Computed values

Formula	Symmetry	Case	experiment	Theory	Result
GaAlAsBi	Pmm2	+1% uniaxial strain along [001]	-	DFT (PBE)	strain energy E_s 0.443 meV per atom; uniaxial stress (+ tensile, − compressive) 0.560 GPa
SnSi₁₁	Cm	uniaxial strain ∥ [001]: -2.25%	-	GFN1-xTB (tight binding)	conduction-band effective mass 0.41 mₑ
ScInN2	C2/m	+2.25% shear strain between [001] and [010]	-	DFT (PBEsol)	average nearest-neighbor distance ⟨d_NN⟩ 2.244 Å; shortest bond length from N to its first coordination sphere 2.214 Å; longest center-to-vertex distance in the N coordination polyhedron 2.345 Å
Cs2YAgCl6	Fm-3m	+2% biaxial strain in the (001) plane	-	DFT (PBEsol)	conduction-band effective mass 0.37 mₑ
Al4As3P	P-43m	-	-	DFT-LDA	formation energy -0.50 eV per atom
Ga₃P₂As	Cc	(001) biaxial strain, ε = -2%	-	DFT (PBE)	harmonic mean of the directional hole effective masses 0.166 mₑ; strain energy E_s 9.800 meV per atom; direction-averaged in-plane stress σ_ip (positive for tension) -3.654 GPa
Mg₄HfSnO₈	P2/m	-	-	MACE-MPA-0 (machine-learned potential)	minimum optical phonon frequency ω_min at the Γ point (imaginary modes negative) 81.41 cm^-1
hexagonal diamond Sn	P6₃/mmc	-	Sn (I41/amd): volume 27.06 Å³/atom (298 K, diffraction)	DFT (PBE)	V/N 37.3 A^3/atom